First-principles data

compound; symmetry; case; method; remark; result; experiment
LaCuSe2; C2/m, No. 12; -; DFT-HSE06; -; calculated direct gap Eg,dir 2.326 eV; -
BaMg2N2; P-3m1, No. 164; -; DFT-HSE06; -; calculated direct gap Eg,dir 2.300 eV; -
PbSWO6; P3, No. 143; fixed BaSWO6 cell; DD-r2SCANH; -; calculated direct gap Eg,dir 5.274 eV; -
NaTlSe2; R-3m, No. 166; fixed NaTlS2 cell; N12-SX; -; calculated direct gap Eg,dir 0.953 eV; -
AgInTe2; P-4m2, No. 115; -; DFT-HSE06; -; calculated direct gap Eg,dir 0.660 eV; AgInTe2 (I-42d): smallest direct gap 1.12 eV (300 K, absorption)
Sn2O3; C2/m, No. 12; +2% equibiaxial strain in (001); HSE06+D3(BJ); -; "calculated direct gap Eg,dir 2.736 eV; E(ε) − E(0) 5.126 meV per atom; avg. in-plane stress (+ = tension) 2.597 GPa"; -
Zn4SeSPo2; I-4; -; DFT-HSE06; -; calculated direct gap Eg,dir 1.237 eV; -
rhombohedral BN; -; P = 1 GPa; MN12-SX; -; calculated direct gap Eg,dir 6.317 eV; BN (hexagonal (layered), P63/mmc): smallest direct gap 6.42 eV (film, 300 K, photocurrent excitation spectroscopy)
ordered RbBr0.75I0.25; Cmmm, No. 65; -; DFT-r2SCAN; -; calculated direct gap Eg,dir 4.484 eV; -
CdZn3W4O16; P2; -; PBEsol+U; -; calculated direct gap Eg,dir 3.092 eV; -
Cs2Na2ZrS3Se; P1, No. 1; -; DFT-HSE06; -; calculated direct gap Eg,dir 4.030 eV; -
As3AlN3Sb; Cm; -; DFT-HSE06; doubtful: the gap is so narrow that the bands may be crossed or inverted; calculated direct gap Eg,dir 0.489 eV; -